Calculated properties

When CuHg2AlSe2S2 [#42] is calculated with HISS, the cell volume per atom is 23.4 Å^3/atom.
When the cadmium zinc selenide CdZn2Se3 [#44] (at 4 GPa) is calculated with PBEsol, the cell volume per atom is 22.8 Å^3/atom.
When cubic Laves phase NbCr2 (+2.4% uniaxial strain along [110]) is calculated with r2SCAN, the cell volume per atom is 13.9 Å^3/atom. Experimentally, unstrained NbCr2 (Fd-3m) has a volume of 14.13 Å³/atom (diffraction).
We ran r2SCAN on the lanthanum indium gallium oxide La2InGaO6 [#148] and found that its cell volume per atom is 12.9 Å^3/atom.
When CuGeNO [#59] is calculated with PBEsol, the cell volume per atom is 10.3 Å^3/atom.
We ran HSE06 on InAl2As2Sb [#44] and found that its cell volume per atom is 26.6 Å^3/atom.
When the gallium silicide GaSi5 [#164] is calculated with vdW-DF3-opt2, the cell volume per atom is 15.5 Å^3/atom.
When GeGaAsTe [#156] is calculated with PET-OMAD-S+D3(BJ) (machine-learned potential) (remark: doubtful: it relaxed to a cell whose proportions differ from the given one's by over 8%), the cell volume per atom is 24.4 Å^3/atom.
We ran SOGGA on MgCd3S2Se2 [R-3m] and found that its cell volume per atom is 20.3 Å^3/atom.
We ran r2SCAN on the cesium indium bromide CsInBr3 [#44] and found that its cell volume per atom is 45.0 Å^3/atom.
When intermetallic MnFeAl2 [#225] is calculated with PET-OMat-S (machine-learned potential), the cell volume per atom is 12.3 Å^3/atom.
When the strontium tin arsenide SrSn2As2 [#12] is calculated with PBEsol, the cell volume per atom is 27.1 Å^3/atom. When SrSn2As2 (R3m) is measured, the volume is 27.27 Å³/atom (diffraction).
We ran r2SCAN on AuGaSn [F-43m] and found that its cell volume per atom is 22.1 Å^3/atom.
When MnP-type palladium monosilicide [#62] is calculated with HSE03, the cell volume per atom is 14.7 Å^3/atom. As measured, PdSi (Pnma) has a volume of 14.51 Å³/atom (diffraction).
When the aluminum hafnium titanium oxide Al4HfTiO10 [#38] is calculated with MACE-MPA-0 (machine-learned potential), the cell volume per atom is 10.9 Å^3/atom.
When ZrS3 (zirconium trisulfide) [#11] (-3% uniaxial strain along [010]) is calculated with GFN1-xTB (tight binding) (remark: doubtful: it relaxed to a cell whose proportions differ from the given one's by over 8%), the cell volume per atom is 18.8 Å^3/atom.
We ran r2SCAN on δ-AuSn [#194] (-1.2% biaxial strain in the (0001) plane) and found that its cell volume per atom is 22.6 Å^3/atom. Measurements on unstrained AuSn (P63/mmc) find a volume of 22.35 Å³/atom (diffraction).
When Fe2Rh6Al3Ga [I4mm] is calculated with PBEsol, the cell volume per atom is 13.1 Å^3/atom.
When Ca2AuO2Br [#166] (-4.5% biaxial strain in the (0001) plane) is calculated with vdW-DF3-opt2, the cell volume per atom is 18.5 Å^3/atom.
We ran HSEsol on the copper yttrium gallium selenide Cu2YGaSe4 [#121] and found that its cell volume per atom is 23.5 Å^3/atom.
When the sodium silver yttrium chloride NaAg2YCl6 [#148] is calculated with TM, the cell volume per atom is 24.9 Å^3/atom.
We ran PBEsol on In3As2Sb [#156] and found that its cell volume per atom is 30.3 Å^3/atom.
We ran r2SCAN on Mg2LaZn2 [I4/mmm] (-3% biaxial strain in the (110) plane) and found that its cell volume per atom is 22.1 Å^3/atom.
We ran PBEsol on GaAlB2N4 [#8] (-0.8% biaxial strain in the (100) plane) and found that its cell volume per atom is 8.2 Å^3/atom.